Ru$_{3}$Rh$_{2}$Ag (space group P3m1, #156); GGA-PBEsol; lowest optical phonon frequency at Γ (imaginary shown as negative) 64.05 cm-1; basal-plane ρ$_{e}$-ph at 300 K 12.31 μΩ-cm; λ 0.610; mean free path of electrons at 300 K 4.470 nm
Ta$_{2}$HfW$_{3}$ (space group Cmmm, #65), fixed Ta$_{2}$NbW$_{3}$ cell; GGA-PBEsol; DOS within ~0.2 eV of E$_{F}$ 0.918 states/eV per atom; Drude plasma energy ħω_p averaged over directions 7.429 eV; orientation-averaged ρλ product 6.145 10⁻¹⁶ Ω m²
Al$_{2}$NP (space group R3m, #160), at 5 gigapascals; r²SCAN; cell volume per atom 14.4 Å3/atom
NaAuHPS$_{4}$ (space group P1, #1); GGA-PBEsol; mean clamped-ion dielectric constant 4.692; directionally averaged long-wavelength refractive index 2.166
Zr$_{2}$Au$_{3}$ (space group P4/nmm, #129); HSE06; formation energy -0.61 eV/atom
ordered GaTe$_{0.5}$S$_{0.5}$ (space group P6$_{3}$mc, #186), at 4 gigapascals; vdW-DF3-opt1; theoretical electronic band gap 0.28 eV
BrF$_{3}$ (space group Cmc2$_{1}$, #36); MACE-MPA-0+D3(BJ) (machine-learned potential) (remark: doubtful: it relaxed to a cell whose proportions differ from the given one's by over 8%); cell volume per atom 17.7 Å3/atom; vs expt.: volume 16.07 Å³/atom (diffraction)
CdZnSeTe (space group Cc, #9); GGA-PBEsol; formation energy -0.49 eV/atom
Ta$_{3}$W$_{2}$Mo (space group P4/mmm, #123); GGA-PBEsol; compression modulus 257 GPa
Hf$_{2}$PdSi$_{2}$ (space group Immm, #71), at 3 gigapascals; r²SCAN; cell volume per atom 16.2 Å3/atom
Al$_{2}$TeSe$_{4}$ (space group I4/m, #87); GGA-PBEsol; elastic-constant Debye temperature T$_{D}$ 241.0 K
Z-phase TaCrN; HISS; DOS within ~0.2 eV of E$_{F}$ 0.263 states/eV per atom
MgCdTeS (space group Cm); GGA-PBEsol; theoretical electronic band gap 1.17 eV
Ga4AlN4As (space group R3m); LDA; DOS within ~0.2 eV of E$_{F}$ 0.134 states/eV per atom
LuNi$_{4}$Sn (space group F$\bar{4}$3m, #216); rMS-RPBEl; DOS within ~0.2 eV of E$_{F}$ 0.796 states/eV per atom
Y2Si2S7 (space group C2/m); BEEF-vdW; formation energy -1.24 eV/atom
hexagonal LiO (space group P63/mmc); HSE06 (remark: doubtful: it includes the strain energy of another functional's geometry); formation energy -1.47 eV/atom; vs expt.: formation enthalpy -634.3 kJ/mol for Li2O2 (298.15 K)
Ag$_{2}$B$_{2}$STe$_{2}$Se (space group C2, #5); GGA-PBEsol; direction-averaged hole mass m$_{h}$ (harmonic mean) 0.358 m_e
ordered Mg$_{0.2}$Cd$_{0.8}$Te (space group Imm2, #44); r²SCAN; low-frequency dielectric constant 9.9
Y$_{4}$GaN$_{5}$ (space group Immm, #71); GGA-PBEsol (remark: without LO-TO splitting); highest Γ-point phonon frequency 604 cm-1
BaMgSF$_{2}$ (space group P4mm, #99); PET-MAD-S 1.6 (machine-learned potential); c$_{44}$ 22.32 GPa; Hill-averaged Poisson ratio 0.290; polycrystalline longitudinal sound velocity 4.878 km s⁻¹; v$_{t}$ (polycrystal) 2.653 km s⁻¹; elastic-constant Debye temperature T$_{D}$ 333.3 K
CuAgCoBr$_{4}$ (space group I$\bar{4}$, #82), +3% strain applied along the [110] axis; r²SCAN; largest local magnetic moment (spin contribution) 2.502 μB; E$_{strained}$ − E$_{unstrained}$ 1.073 meV/atom; uniaxial stress (tension positive) 0.418 GPa
Hg$_{4}$SSe$_{2}$Te (space group I$\bar{4}$2m, #121); Stillinger-Weber (force field); shear modulus (VRH average) 18.57 GPa; E$_{Hill}$ 49.85 GPa; c$_{11}$ 71.20 GPa; c$_{12}$ 43.27 GPa; c$_{13}$ 43.42 GPa; c$_{33}$ 70.97 GPa
ordered LaIn$_{0.5}$Al$_{0.5}$ (space group P4/mmm, #123); r²SCAN (remark: without LO-TO splitting); highest Γ-point phonon frequency 197 cm-1